Crystal & Symmetry & Theory & Remark & Result & measured \\
\hline
Fe7C3 & Pnma & BLYP & - & a 4.618 angstrom; b lattice parameter 6.953 angstrom; lattice parameter c 11.871 angstrom & a = 4.537, b = 6.892, c = 11.913 Å (diffraction, on the paper's own axes) \\
θ-Al13Fe4 & C2/m, #12 & RPBE & - & a 15.536 angstrom; b lattice parameter 8.087 angstrom; lattice parameter c 12.513 angstrom; β 107.69 deg & a = 15.495, b = 8.084, c = 12.491 Å (monoclinic, powder XRD, on the paper's own axes) \\
MnGdO3 & Pnma, #62 & HSE06+D3 & - & a 5.828 angstrom; b lattice parameter 7.360 angstrom; lattice parameter c 5.279 angstrom & a = 5.866, b = 7.431, c = 5.318 Å (diffraction, on the paper's own axes) \\
Nb2K4S11 & Pca2_1, #29 & DFT-PBE & - & a 13.530 angstrom; b lattice parameter 7.570 angstrom; lattice parameter c 18.417 angstrom & a = 13.107, b = 7.471, c = 17.966 Å (293 K, diffraction, on the paper's own axes) \\
Ga3Fe & P4_2/mnm, #136 & DFT-HSE06 & - & a 6.188 angstrom; lattice parameter c 6.461 angstrom & a = 6.263, c = 6.555 Å (tetragonal Ga3Fe type, powder, X-ray diffraction) \\
IrS2 & Pnma & LAK & - & a 20.162 angstrom; b lattice parameter 3.610 angstrom; lattice parameter c 5.724 angstrom & a = 19.791, b = 3.567, c = 5.624 Å (diffraction, on the paper's own axes) \\
cubic Hf3N4 & - & PBE+D3 & - & a 6.680 angstrom & a = 6.701 Å (Th3P4 type) \\
Ag2KSbS3 & P-1, #2 & DFT-r2SCAN & - & a 6.788 angstrom; b lattice parameter 9.437 angstrom; lattice parameter c 10.984 angstrom; unit cell angle ∠(b, c) 91.11 deg; β 92.92 deg; lattice angle γ 90.28 deg & - \\
alpha-Fe2O3 & - & vdW-DF-cx & - & a 4.952 angstrom; lattice parameter c 13.675 angstrom & a = 5.033, c = 13.749 Å (rhombohedral) \\
scheelite-type MoPbO4 & - & DFT-PBE & - & a 5.511 angstrom; lattice parameter c 12.315 angstrom & a = 5.42, c = 12.1 Å (wulfenite) \\
3R-InSe & - & MS2 & - & a 4.019 angstrom; lattice parameter c 26.370 angstrom & a = 4 Å (rhombohedral, X-ray diffraction) \\
HgCl2 & Pnma, #62 & r2SCAN0 & - & a 12.942 angstrom; b lattice parameter 5.998 angstrom; lattice parameter c 4.377 angstrom & a = 12.735, b = 5.963, c = 4.325 Å (diffraction, on the paper's own axes) \\
Cr7C3 & Pnma & r2SCAN+D4 & - & a 4.482 angstrom; b lattice parameter 6.923 angstrom; lattice parameter c 11.927 angstrom & a = 4.526, b = 7.01, c = 12.142 Å (diffraction, on the paper's own axes) \\
BaPdI4O12 & P1, #1 & revPBE & it relaxed far from the starting structure & a 6.348 angstrom; b lattice parameter 7.833 angstrom; lattice parameter c 8.466 angstrom; unit cell angle ∠(b, c) 106.01 deg; β 95.60 deg; lattice angle γ 112.75 deg & - \\
CuSiO3·H2O & R-3, #148 & DFT-HSE06 & - & a 14.626 angstrom; lattice parameter c 7.770 angstrom & a = 14.61, c = 7.8 Å (dioptase (phenacite type)) \\
Cr5Si3 & I4/mcm & r2SCAN-L & - & a 9.074 angstrom; lattice parameter c 4.588 angstrom & a = 9.188, c = 4.65 Å (T1 tetragonal) \\